Simulation summary

Li2SiF6 (P-3m1) was studied in hybrid DFT (HSE06), where its theoretical band gap Eg equals 9.12 eV.
Na2AgBiBr6 (R3) was studied in hybrid DFT (HSE06), where its theoretical band gap Eg equals 3.27 eV.
Within DFT (r2SCAN), LaTc4Ge2 (Cmmm) is found to have a theoretical band gap Eg of 0.00 eV.
Within r²SCAN+rVV10, Cu3Te2 (P4mm) is found to have a theoretical band gap Eg of 0.00 eV.
Within hybrid DFT (HSE06), ZrSe2S (P21/m) is found to have a theoretical band gap Eg of 1.28 eV.
SrAl4O7 (strontium dialuminate) (C2/c) was studied in DFT (r2SCAN), where its theoretical band gap Eg equals 4.48 eV. Measurements on SrAl4O7 (C2/c) find an optical gap of 5.11 eV (powder, doped with 15% Dy3+, combustion synthesis, UV absorption).
Tl2Se3 (dithallium triselenide) (C2/c) was studied in hybrid DFT (HSE06), where its theoretical band gap Eg equals 1.10 eV.
Within hybrid DFT (HSE06), Li2PbSe2 (P-3m1) is found to have a theoretical band gap Eg of 2.16 eV.
Cs4MoRe2O12 (I-42d) was studied in hybrid DFT (HSE06), where its theoretical band gap Eg equals 4.98 eV.
Within DFT (r2SCAN), Ga2S3 (gallium sesquisulfide) (Cm) is found to have a theoretical band gap Eg of 1.70 eV. In experiments on Ga2S3 (Cc), the band gap is 2.8 eV.
Within DFT (r2SCAN), Ac3GaN (Pnma) is found to have a theoretical band gap Eg of 0.00 eV.
Within hybrid DFT (HSE06), ScGaF6 (R-3) is found to have a theoretical band gap Eg of 9.23 eV.
Bi2CdHfO6 (R3) was studied in hybrid DFT (HSE06), where its theoretical band gap Eg equals 4.46 eV.
KSnN (P63mc) was studied in hybrid DFT (HSE06), where its theoretical band gap Eg equals 2.00 eV.
Within hybrid DFT (HSE06), β-Zn2(SeO3)Cl2 is found to have a theoretical band gap Eg of 5.67 eV.
BaAg2As4 (I4/mmm) was studied in hybrid DFT (HSE06), where its theoretical band gap Eg equals 0.00 eV.
GaRhO3 (R3m) was studied in DD-r²SCANH with spin-orbit coupling, where its theoretical band gap Eg equals 3.59 eV.
Within r²SCAN+rVV10, Ba3MnN3 (P63/m) is found to have a theoretical band gap Eg of 0.00 eV.
Within r²SCAN+rVV10, CsAgCl2 (I-4m2) is found to have a theoretical band gap Eg of 3.23 eV. In the lab, CsAgCl2 (Cmcm) shows an optical gap of 4.17 eV (powder, UV-vis spectrum).
Within hybrid DFT (HSE06), K2Li2TiSe4 (Ibam) is found to have a theoretical band gap Eg of 2.83 eV.
Within hybrid DFT (HSE06), Pb3O2(CO3) (Pnma) is found to have a theoretical band gap Eg of 3.52 eV.
Within r²SCAN+rVV10, LuAgTe2 (R-3m) is found to have a theoretical band gap Eg of 1.03 eV.
Within an optimally tuned hybrid with spin-orbit coupling, alpha-mercury(I) molybdate is found to have a theoretical band gap Eg of 3.04 eV.
Within r²SCAN+rVV10, BaPdSb (P-6m2) is found to have a theoretical band gap Eg of 0.00 eV.
Sr2CaF6 (Immm) was studied in hybrid DFT (HSE06), where its theoretical band gap Eg equals 9.07 eV.
Ag2Se (silver(I) selenide) (I41/amd) was studied in hybrid DFT (HSE06), where its theoretical band gap Eg equals 0.00 eV. Experiment gives Ag2Se (P212121) a band gap of 0.2 eV (polycrystal).
RbCaI3 (Pnma) was studied in hybrid DFT (HSE06), where its theoretical band gap Eg equals 5.11 eV.
NiAs-type manganese(II) selenide (P63/mmc) was studied in HSE06+D3, where its theoretical band gap Eg equals 1.96 eV. Experimentally, MnSe (NaCl type, Fm-3m) has a band gap of 2.5 eV.
Ag2InTaTe4 (I-42m) was studied in hybrid DFT (HSE06), where its theoretical band gap Eg equals 0.09 eV.
Within hybrid DFT (HSE06), LiTbTe2 (I41/amd) (remark: 4f levels left out) is found to have a theoretical band gap Eg of 1.48 eV.
Within DFT-PBEsol, Cs2CeF6 (Fm-3m) is found to have a theoretical band gap Eg of 3.34 eV.
Within DFT (r2SCAN), LiMgF3 (P-1) is found to have a theoretical band gap Eg of 8.52 eV.